DFT results

LDA predicts that a substitutional Rh impurity at the Se site (Rh_Se) (site 1 of 2) in epsilon-InSe (space group P-6m2, No. 187) (1 in every 16 substituted) (remark: doubtful) has a net spin moment of the cell of 0.145 μB and a largest spin moment on one atom of 0.013 μB.
r2SCAN predicts that monoclinic As2SSc6Se (space group Pm, No. 6) has a mean distance from Se to its 6 nearest neighbours of 2.673 Å and a mean distance from S to its 6 nearest neighbours of 2.587 Å.
r2SCAN predicts that Br substituting for S in Pb3ZnSTe3 (space group Amm2) (1 in 4) has a calculated widest gap near the Fermi level of 1.147 eV and a calculated gap between filled and empty levels of 0.000 eV.
PBEsol predicts that hexagonal AsMn2Sb (space group P-6m2, No. 187) has a formation energy of -0.1 eV/atom.
r2SCAN+rVV10 predicts that a neutral Ti vacancy (V_Ti) in cubic GeIrMnTi (space group F-43m, No. 216) (32-atom supercell, referenced to the pure elements) (remark: doubtful) has a formation energy of 2.8 eV.
vdW-DF-cx predicts that the (11-20) surface of BaZrP2 (space group R-3m) (7.8 Å film) has an electron affinity of 2.8 eV.
r2SCAN+D3(BJ) gives Te substituting for Se (next to 3 Mo) in NbMo3S4Se4 (space group Pmm2) (1 in 8) a lattice constant a of 3.294 Å, a lattice constant b of 12.65 Å, a lattice constant c of 5.698 Å, a mean distance from the doped site to its 3 nearest neighbours of 2.704 Å and a change in volume per atom of 1.668 %.
r2SCAN+D3(BJ) gives a neutral S vacancy (V_S) (site 8 of 8) in trigonal Hf2S8SnTi (space group P3m1, No. 156) (36-atom supercell) a mean outward shift of the defect site's first shell of neighbours of 0.291 Å and a largest shift of a host atom of 0.313 Å.
PBEsol gives a neutral Al-on-As antisite defect (Al_As) (site 1 of 3) in monoclinic AlAs3In6P4 (space group Cm, No. 8) (42-atom supercell) (remark: doubtful) a net spin moment of the cell of 0.222 μB and a largest spin moment on one atom of 0.027 μB.
HSE12s predicts that a neutral Ni vacancy (V_Ni) (next to 12 Al) in monoclinic Al8Ni3 (space group C2/m, No. 12) (33-atom supercell) has a density of states within about 0.4 eV of the Fermi level of 0.363 states/eV per atom.
PET-MAD-S 1.6 (machine-learned potential) gives monoclinic BiCd2Sb3Sn2 (space group C2, No. 5) a formation energy of -0.1 eV/atom.
PET-OMAD-S+D3(BJ) (machine-learned potential) gives TiSn4Se10 (space group P-3m1) a bulk modulus of 47 GPa.
optB88-vdW predicts that a (010) film of Se3Sn2Sr (ca. 11 Å thick, in the ordered crystal's own setting, outermost Se sites occupied by S) has an ionization energy of 4.4 eV.
MS-B86bl predicts that a neutral O vacancy (V_O) (site 1 of 2) in orthorhombic FO2Ta (space group Imma, No. 74) (32-atom supercell) (remark: doubtful: the moment doesn't fit the electron count, so bands are partly filled on this k-mesh) has a net spin moment of the cell of 1.112 μB and a largest spin moment on one atom of 0.170 μB.
r2SCAN+rVV10 gives W substituting for Cd in CdAs2 (space group I4122) (1 in 8) a net spin moment of the cell of 1.931 μB and a largest spin moment on one atom of 1.169 μB.
HSE06 predicts that a substitutional In impurity at the Zn site (In_Zn) in monoclinic CdSeTeZn (space group Cc, No. 9) (1 in every 8 substituted) has a calculated gap between filled and empty levels of 0.000 eV.
MS-PBEl gives a sheet of monoclinic Mo2ReS5Te (space group Cm, No. 8) (number of layers: 1) (remark: doubtful) a work function of 4.5 eV.
LDA gives Ti3VMo4Pd4 (space group I4mm) (remark: doubtful: it includes the strain energy of another functional's geometry) an energy of mixing from VMoPd and TiMoPd in the P4/nmm structure of -1.702 meV/atom.
PBEsol predicts that MoPd12Sn3 (space group P4/mmm) has a density of states within about 0.4 eV of the Fermi level of 0.515 states/eV per atom, a spin polarisation near the Fermi level of 12.03 % and a largest spin moment on one atom of 0.632 μB.
HSE06 gives a (11-20)-oriented hexagonal HgPbSr surface (space group P63mc, No. 186) (film 5.0 angstroms in thickness) an electron affinity of 3.0 eV.
PBEsol gives a neutral Co vacancy (V_Co) in tetragonal Al3Co (space group P42/mnm, No. 136) (32-atom host supercell, Al-rich regime) a formation energy of 0.5 eV.
r2SCAN+rVV10 predicts that tetragonal GeN8Si5 (space group I-4, No. 82) has a calculated widest gap near the Fermi level of 4.318 eV and a calculated gap between filled and empty levels of 4.318 eV.
SCAN+rVV10 gives monoclinic Bi2STe2 (space group C2/m, No. 12) a calculated band gap of 0.3 eV. As measured, Bi2STe2 (R-3m) has a band gap of 0.22 eV (polycrystal, from the Seebeck coefficient against temperature).
HSE06 predicts that a neutral Si vacancy in BaZnAlSi2 (space group I-4m2) (25-atom cell) has a density of states within about 0.4 eV of the Fermi level of 0.294 states/eV per atom.
PET-OMat-S (machine-learned potential) predicts that monoclinic Ag3Br3Cl2 (space group Cm, No. 8) has a shear modulus (Hill average) of 5.93 GPa, a Young's modulus (Hill average) of 15.13 GPa, a highest zone-centre vibration of the computed cell of 239.4 cm⁻¹, an energy of mixing from Ag3Cl5 and Ag3Br5 in the C2/m structure of 1.619 meV/atom, a Poisson's ratio (Hill average) of 0.277 and a longitudinal speed of sound in a polycrystal of 2.073 km/s.
r2SCAN+D3(BJ) predicts that monoclinic S2Se4Sn3 (space group C2/m, No. 12) has a formation energy of -0.5 eV/atom.
HSE06 predicts that a neutral O interstitial in RbBiF6 (space group R-3) (24-atom cell, from the pure elements) has a formation energy of 2.4 eV.
vdW-DF3-opt1 gives tetragonal Pt2RhTi3 (space group P4/mmm, No. 123) a density of states within about 0.4 eV of the Fermi level of 1.057 states/eV per atom.
PET-OMat-S (machine-learned potential) gives a neutral Al vacancy (V_Al) in orthorhombic AlCa3Mg2 (space group Cmmm, No. 65) (36-atom supercell, referenced to the pure elements) a formation energy of 0.8 eV.
r2SCAN+rVV10 gives a substitutional Cl impurity at the Te site (Cl_Te) (next to 3 Pd) in trigonal HfPdTe4 (space group P-3m1, No. 164) (1 in every 16 substituted) a lattice constant a of 3.966 Å, a lattice constant c of 12.38 Å, a mean distance from the doped site to its 3 nearest neighbours of 2.687 Å and a change in volume per atom of -0.254 %.
TM gives a substitutional Sr impurity at the Y site (Sr_Y) in cubic LaOs4Y (space group F-43m, No. 216) (1 in every 4 substituted) (remark: doubtful: it includes the strain energy of another functional's geometry) a substitution energy of 2.0 eV.
optPBE-vdW predicts that a substitutional Cd impurity at the Pt site (Cd_Pt) in hexagonal BPt2 (space group P63/mmc, No. 194) (1 in every 16 substituted) has a density of states within about 0.4 eV of the Fermi level of 0.426 states/eV per atom.